First-principles data

We ran GGA-PBE on YAs (space group P63/mmc) (no spin) and found that its atomic volume is 25.6 Å^3/atom. As measured, YAs (Fm-3m) has a volume of 24.21 Å³/atom (diffraction). We ran r²SCAN+rVV10 on WCl$_{3}$ (space group Pm$\bar{3}$m) and found that its atomic volume is 28.0 Å^3/atom. When ordered Sr$_{0.5}$Ca$_{0.5}$HfO$_{3}$ (space group Imm2) is calculated with PBE0, the calculated band gap E$_{g}$ is 6.51 eV. We ran r²SCAN on tetragonal Heusler Rh$_{2}$FeSb and found that its total magnetic moment per atom is 0.90 μB per atom. Experiment gives Rh2FeSb (phase not stated) a saturation moment per atom of 0.7 μB (77 K, in 7 kOe).